Computed values

crystal & space group & case & method & result & measured \\
\hline
SrCr$_2$O$_5$ & P2$_1$/m & - & HISS & net magnetic moment μ 0.00 Bohr magnetons per atom & - \\
GaSeTe & P1 & - & PBEsol & heat of formation -0.26 eV per atom & - \\
gallium oxide & Pnma & +2.25% strain along the [100] axis, no transverse cell relaxation & rev-vdW-DF2 & CBM effective mass 0.23 m_0 & unstrained Ga2O3 (beta, monoclinic, C2/m): electron mass = 0.28 m_e \\
Y$_3$Pd$_2$Hg$_4$ & C2/m & - & PET-OMAD-S (machine-learned potential) & cell volume per atom 21.6 Å³ per atom & - \\